First-principles data

formula & symmetry & system & lab value & theory & remark & result \\
\hline
theta-aluminum oxide & C2/m, #12 & at a pressure of 6 GPa & Al2O3 (θ, C2/m) at ambient pressure: band gap = 7.4 eV & DFT-HSE06 & - & calculated band gap 6.84 eV \\
HfVTa4Nb4 & P-1 & - & - & HISS & - & volume 18.0 Å³/atom \\
WMo2S5Te & P3m1, #156 & biaxially strained by -0.5% in the (0001) plane & - & r²SCAN+D3(BJ) & - & volume 18.8 Å³/atom \\
Rh3Al5 & P4mm, #99 & lattice parameters set to Ag3Al5 values & - & DFT-r2SCAN & - & density of states within about 0.2 eV of the Fermi level 0.427 states/eV per atom \\
MgCd2InPd6Si2 & R3m, #160 & - & - & DFT-r2SCAN & - & volume 16.4 Å³/atom \\
InAl2B2N5 & Imm2 & - & - & DFT-PBEsol & - & bulk modulus 231 GPa \\
Li2PbGeS4 & I-42m, #121 & +2.4% strain applied along the [001] axis & - & DFT-PBEsol & - & energy relative to the unstrained cell 1.213 meV/atom; uniaxial stress, positive in tension 0.765 GPa \\
NiCu2Zn & Fm-3m, #225 & - & NiCu2Zn (P4/mmm): volume = 12.01 Å³/atom (diffraction) & DFT-HSE06 & - & volume 11.9 Å³/atom \\
PdAuCuSn2 & P3m1, #156 & - & - & r²SCAN+rVV10 & - & formation energy -0.18 eV/atom \\
Ta2Al3In & Fmmm, #69 & - & - & OFR2 & - & volume 21.8 Å³/atom \\
ZrVCu2Ge4 & P4mm, #99 & - & - & DFT-PBEsol & without LO-TO splitting & highest zone-center phonon frequency 266 cm-1 \\
BaNbBiO6 & P312, #149 & - & - & MS-PBEl & - & volume 17.1 Å³/atom \\
MgGaAsO & Pca21, #29 & - & - & DFT-r2SCAN & - & lowest optical phonon at the zone centre (negative if imaginary) 76.10 cm⁻¹; mean electronic relative permittivity 7.306; long-wavelength refractive index (mean over directions) 2.703 \\
aluminum monoselenide & R3m, #160 & - & - & PET-MAD-S 1.6+D3(BJ) (machine-learned potential) & - & volume 24.9 Å³/atom \\
Ta2WNbC4 & Cmmm, #65 & - & - & optB88-vdW & - & density of states within about 0.2 eV of the Fermi level 0.357 states/eV per atom \\
NaSbW2O8 & I-4, #82 & - & - & r²SCAN0 & - & calculated smallest direct gap 4.741 eV \\
Na3Hg2In3Te8 & P-4, #81 & at a pressure of 1.5 GPa & - & DFT-PBEsol & without LO-TO splitting & highest zone-center phonon frequency 201 cm-1 \\
LiRuF6 & P312, #149 & - & - & DFT (LDA) & - & mean electron effective mass 4.08 m_e \\
KRbSe & F-43m, #216 & - & - & DFT-HSE06 & - & volume 41.0 Å³/atom \\
K2NaLiCu4Se4 & C2/m & - & - & MACE-MPA-0 (machine-learned potential) & - & volume 21.9 Å³/atom \\
HfCuGa2 & P4/mmm & on the lattice of TaCuGa2 & - & DFT-r2SCAN & - & resistivity times mean free path, ρλ (in the basal plane) 16.44 10⁻¹⁶ Ω m²; resistivity times mean free path, ρλ (along c) 10.43 10⁻¹⁶ Ω m² \\
HfZr2NbN4 & P3m1, #156 & - & - & DFT-PBEsol & - & formation energy -1.71 eV/atom \\
beryllium oxide & P42/mnm, #136 & +1% strain applied along the [110] axis & - & DFT-HSE06 & - & mean transverse strain -0.181 % \\
CuAu-ordered CuAlSe2 & P-4m2 & +1.6% uniaxial strain along [110], other dimensions held & - & DFT (LDA) & - & lowest optical phonon at the zone centre (negative if imaginary) 47.04 cm⁻¹ \\